First-principles data

monoclinic YSc2AlN4 (No. 6) / DFT-PBEsol (remark: without LO-TO splitting) / top zone-centre optical mode: 682 cm-1
tetragonal SrNdV2O5 (No. 123) / r2SCAN+rVV10 (remark: doubtful) / DOS near EF (about ±0.2 eV): 0.584 states/eV per atom
Ba3NSb (Pm-3m), on the lattice of Sr3NSb / DFT-PBE (remark: doubtful; without LO-TO splitting) / top zone-centre optical mode: 157 cm-1
monoclinic Ba5V2BiO10 (No. 8) / PBE+U / ΔEf: -2.78 eV atom⁻¹
trigonal Te, -3% biaxial strain parallel to (0001) / PBEsol+D3 (remark: without LO-TO splitting) / top zone-centre optical mode: 113 cm-1 [experimental value: unstrained Te (crystalline tellurium (helical chains), P3121): highest zone-centre phonon = 144 cm⁻¹ (Raman spectroscopy)]
dhcp Al (P63/mmc), +1% biaxial strain in the (0001) plane / DFT-PBE / a-axis lattice constant: 2.882 Å / cell length c: 9.342 Å / ρ: 2.667 g/cm³ / mean nearest-neighbor separation: 2.868 Å / distance from aluminum to the closest atom in its first coordination shell: 2.868 Å / maximum distance from Al to its first-shell neighbors: 2.882 Å [experimental value: unstrained Al (face-centered cubic, Fm-3m): density = 2.6989 g/cm³]
rhombohedral ordered BiSbSe1.5Te1.5 (No. 160), under uniaxial strain of -2% in the [1-100] direction / PBE+D3(BJ) / a-axis lattice constant: 4.149 Å / cell length c: 58.77 Å / ρ: 7.197 g/cm³ / mean nearest-neighbor separation: 2.968 Å / distance from antimony to the closest atom in its first coordination shell: 2.967 Å / maximum distance from Sb to its first-shell neighbors: 3.014 Å
hexagonal Cu3Te2Se (No. 187) / DFT-PBE / ΔEf: 0.12 eV atom⁻¹
cubic TiPdZn2 (No. 225) / DFT-PBEsol / a-axis lattice constant: 6.085 Å / ρ: 8.403 g/cm³ / mean nearest-neighbor separation: 2.635 Å / distance from zinc to the closest atom in its first coordination shell: 2.635 Å / maximum distance from Zn to its first-shell neighbors: 2.635 Å
trigonal ordered Cd0.2Mg0.8S (No. 156) / MS2 / calculated Eg^dir: 2.646 eV
NaFeF3 (Cmcm), +1% biaxial strain in the (010) plane / DFT-PBE / net magnetization: 0.80 μB/atom
monoclinic InGaO3 (No. 8), under uniaxial strain of +3% in the [001] direction / DFT-PBEsol / a-axis lattice constant: 11.95 Å / b-axis length: 3.167 Å / cell length c: 6.600 Å / ρ: 6.453 g/cm³ / mean nearest-neighbor separation: 1.961 Å / distance from gallium to the closest atom in its first coordination shell: 1.867 Å
orthorhombic ordered PbZr0.5Ti0.5O3 (No. 25) / rVV10+U / calculated Eg^dir: 2.703 eV
hexagonal TaNbVN3 (No. 174), biaxially strained by -4.5% in the (0001) plane, cell otherwise fixed / PET-MAD-S 1.6 (machine-learned potential) / elastic strain energy: 96.54 meV per atom / ⟨σ∥⟩ (tension positive): -35.35 GPa
tetragonal ScSi2NbO8 (No. 119) / MACE-MPA-0+D3(BJ) (machine-learned potential) / G_VRH: 90.87 GPa / Young's modulus E in the Hill approximation: 238.3 GPa / C11: 367.7 GPa / C12: 78.83 GPa / C13: 143.7 GPa / C33: 452.5 GPa
SnSi3O8 (C2), +1.5% biaxial strain in the (001) plane / DFT-PBEsol / a-axis lattice constant: 7.326 Å / b-axis length: 7.287 Å / cell length c: 7.235 Å / ρ: 2.846 g/cm³ / mean nearest-neighbor separation: 1.651 Å / distance from oxygen to the closest atom in its first coordination shell: 1.618 Å
orthorhombic CuBiF4 (No. 65) / DFT-PBE (remark: doubtful) / DOS near EF (about ±0.2 eV): 0.393 states/eV per atom
NbSF2 (P4/mmm), -1.5% biaxial strain in the (001) plane / MS2 / volume: 18.8 Å³/atom
tetragonal HfWO5 (No. 107) / DFT-PBEsol / calculated Eg^dir: 1.480 eV
rhombohedral Fe2PBr (No. 166), 3 GPa / revTPSS / net magnetization: 0.49 μB/atom
monoclinic ordered Li0.25Na1.75O (No. 12) / PBE+D4 (remark: doubtful: it includes the strain energy of another functional's geometry) / ΔEf: -1.21 eV atom⁻¹
Ca2NF (P-3m1) / DFT-PBE / ΔEf: -1.97 eV atom⁻¹
monoclinic Sc2OSeTe (No. 8) / MACE-MPA-0 (machine-learned potential) (remark: doubtful: the cells may differ in a second way, such as a distortion that only some of them made, so their differences needn't come from the stated change) / volume: 20.4 Å³/atom
orthorhombic AuBiNb2O6 (No. 25), -3% biaxial strain parallel to (100) / PET-MAD-S 1.6 (machine-learned potential) / elastic strain energy: 10.96 meV per atom / ⟨σ∥⟩ (tension positive): -4.560 GPa